Within r2SCAN+rVV10, As2O3 (arsenic trioxide) (R3m) is found to have a cell volume per atom of 17.8 Å³/atom. In experiments on As2O3 (P21/c), the volume is 15.30 Å³/atom (diffraction).

MgAl2SnO6 (P-3m1) was studied in rev-vdW-DF2, where its optical reflectance for 589 nm light equals 9.303 %, its refractive index at 589 nm equals 1.868, its extinction coefficient κ (λ = 589 nm) equals 0.112, its refractive index at 193 nm equals 2.122 and its extinction coefficient κ (λ = 193 nm) equals 0.334.

Within SevenNet-0 (machine-learned potential), Zn2PbSe4 (I-42m) is found to have a bulk modulus K of 34 GPa.

CdAl2SnO6 (P-3m1) (-1% biaxial strain in the (0001) plane) was studied in MACE-MPA-0+D3(BJ) (machine-learned potential), where its cell volume per atom equals 11.6 Å³/atom.

BaCo2Si (P63/mmc) (-2.4% biaxial strain in the (0001) plane) was studied in r2SCAN meta-GGA (remark: doubtful), where its atomic orbital magnetic moment (most magnetic element) equals 0.050 Bohr magnetons, its E_strain equals 22.09 meV per atom and its mean biaxial stress (tension positive) equals -7.255 GPa.

TaNbCo2 (P21/m) was studied in MACE-MPA-0 (machine-learned potential), where its shear modulus (VRH average) equals 57.41 GPa, its E_VRH equals 158.1 GPa, its Hill-averaged Poisson ratio equals 0.377, its longitudinal sound velocity vl (polycrystalline) equals 5.062 km s⁻¹, its transverse sound velocity vt of the polycrystalline aggregate equals 2.250 km s⁻¹ and its Debye characteristic temperature from elastic data equals 311.1 K.

NbCu7 (Fm-3m) was studied in SevenNet-0 (machine-learned potential), where its cell volume per atom equals 13.1 Å³/atom.

Pt2GeSn (Fdd2) was studied in optB88-vdW, where its density of states within about 0.4 eV of the Fermi energy equals 0.410 states/eV per atom.

Within r2SCAN50, Li2MnGeSe4 (I-42m) (spins up-up-down) is found to have a total magnetic moment per atom of 0.21 Bohr magnetons per atom.

Fe2Pd3Ni3 (Pm) was studied in EAM (force field), where its cell volume per atom equals 12.7 Å³/atom.

Ag2Mn2TiSe6 (P-31m) was studied in r2SCAN meta-GGA, where its density of states within about 0.4 eV of the Fermi energy equals 0.381 states/eV per atom, its spin polarization ratio near the Fermi energy equals 87.17 % and its maximum local spin moment equals 3.798 Bohr magnetons.

C22H18N4O6S2 (P21/c) (+0.5% uniaxial strain along [100]) was studied in HSE06+D3, where its lattice constant a equals 14.11 angstrom, its unit cell dimension b equals 5.122 angstrom, its cell length c equals 17.09 angstrom, its crystal density equals 1.604 g/cm3, its mean nearest-neighbor separation equals 1.198 angstrom and its shortest O–X distance (X in the first shell) equals 1.221 angstrom. When C22H18N4O6S2 (P21/c) is measured, a = 14.149 Å (single crystal, 123 K, single-crystal X-ray diffraction, on the paper's own axes).

Within MGGAC, Rb2MgIBr3 (Immm) (at 1.5 GPa) is found to have a strong-absorption onset (α = 10 μm⁻¹) of 6.519 eV, an optical reflectance for 589 nm light of 6.857 %, a refractive index at 589 nm of 1.710, an extinction coefficient κ (λ = 589 nm) of 0.000, a refractive index at 193 nm of 2.179 and an extinction coefficient κ (λ = 193 nm) of 0.133.

Ta3NbRu4 (I4/mmm) (+0.8% uniaxial strain along [110]) was studied in PET-MAD-S 1.6 (machine-learned potential), where its cell volume per atom equals 15.9 Å³/atom.

Within revTPSS, orthorhombic LiVPO5 (remark: doubtful: it includes the strain energy of another functional's geometry) is found to have an E_f of -2.32 eV per atom.

Within DFT (PBEsol), YAlO2S (P4mm) is found to have a single-crystal elastic constant C33 of 177.3 GPa, a single-crystal elastic constant C44 of 47.82 GPa, a median photon energy hν for optical transitions of 7.591 eV, a Hill-averaged Poisson ratio of 0.269, a longitudinal sound velocity vl (polycrystalline) of 7.229 km s⁻¹ and a transverse sound velocity vt of the polycrystalline aggregate of 4.065 km s⁻¹.